Task: estimate the rVV10 result for C18H15NO2 (space group P21) (at 1.5 GPa) (remark: doubtful: the result may have an error that comes from the set-up or the analysis).
Answer: electron effective mass 2.63 m_e

Task: estimate the OFR2 result for orthorhombic Ga7P3AsSb3 (space group Imm2).
Answer: density of states within about 0.4 eV of the Fermi energy 0.443 states/eV per atom

Task: estimate the HSE06 hybrid DFT result for orthorhombic MnCo8Pt2Pd (space group Amm2).
Answer: calculated band gap E_g 0.0 eV

Task: estimate the HSE06 hybrid DFT result for cubic double perovskite strontium aluminum niobate ((111) plane strained biaxially by +2.25%).
Answer: lattice parameter a 7.858 angstrom, ρ 5.359 g cm⁻³, mean nearest-neighbour distance 2.105 angstrom, shortest O nearest-neighbour distance 1.942 angstrom, maximum distance from O to its first-shell neighbors 1.987 angstrom and out-of-plane strain normal to (111) -1.159 %
Measurements on unstrained Sr2AlNbO6 (Fm-3m) find a = 7.779 Å (295 K, X-ray powder diffraction).

Task: estimate the WC result for A-lanthanum oxide.
Answer: mean atomic volume 16 Å³ per atom
In the lab, La2O3 (Ia-3) shows a volume of 18.62 Å³/atom (diffraction).

Task: estimate the r2SCAN+SOC result for hexagonal titanium diboride (space group P6/mmm) (lattice fixed to that of CrB2).
Answer: density of states within about 0.2 eV of the Fermi energy 0.108 states/eV per atom

Q: What does DFT-LDA give for orthorhombic Sc4Bi3S (space group Cmmm)?
A: The calculated band gap E_g is 0.0 eV.

Task: estimate the vdW-DF-cx result for MgCrSi4O10 (space group P4/ncc) (remark: doubtful: it includes the strain energy of another functional's geometry).
Answer: enthalpy of formation -2.6 eV atom⁻¹

Q: What does DFT (PBEsol) give for rhombohedral NiAg2Mn2O6 (space group R3) (pressurized to 4 GPa)?
A: The total magnetic moment per atom is 0.2 μ_B/atom.

Task: estimate the PET-OMat-S (machine-learned potential) result for rhombohedral Ta2Si5C7 (space group R3m).
Answer: arithmetic mean of the Voigt and Reuss shear moduli 100.7 GPa, VRH Young's modulus 257.7 GPa, elastic modulus C11 373.6 GPa, elastic modulus C12 94.01 GPa, elastic modulus C13 100.5 GPa and elastic modulus C33 422.2 GPa

Task: estimate the revTPSS result for cubic MgHfNi4 (space group F-43m).
Answer: density of states within about 0.2 eV of the Fermi energy 0.692 states/eV per atom

Task: estimate the DFT (PBEsol) result for cubic Cr4GaTe4Se4 (space group F-43m) (remark: doubtful: a missing or small moment may come from starting with too little spin, or none).
Answer: density of states within about 0.4 eV of the Fermi energy 0.676 states/eV per atom

Task: estimate the r2SCAN meta-GGA result for tetragonal U4Ir4TlIn (space group P4/m) ((001) plane strained biaxially by +0.75%) (remark: doubtful).
Answer: strain energy 1.076 meV atom⁻¹ and direction-averaged in-plane stress σ_ip (positive for tension) 1.171 GPa

Q: What does HSE06 hybrid DFT give for UOs2 (space group Fd-3m)?
A: The total magnetic moment per atom is 0.7 μ_B/atom.

Task: estimate the GAM result for orthorhombic MnFe5PtCo (space group Amm2).
Answer: density of states within about 0.2 eV of the Fermi energy 0.662 states/eV per atom, spin polarization near the Fermi level -56.34 % and maximum spin magnetic moment on a single atom 3.590 μB

Task: estimate the DFT-LDA result for hexagonal zinc sulfide (space group P63mc) (+0.75% [1-100] uniaxial strain).
Answer: calculated minimum direct band gap 2.086 eV
Experimentally, unstrained ZnS (sphalerite, F-43m) has a band gap of 3.6 eV.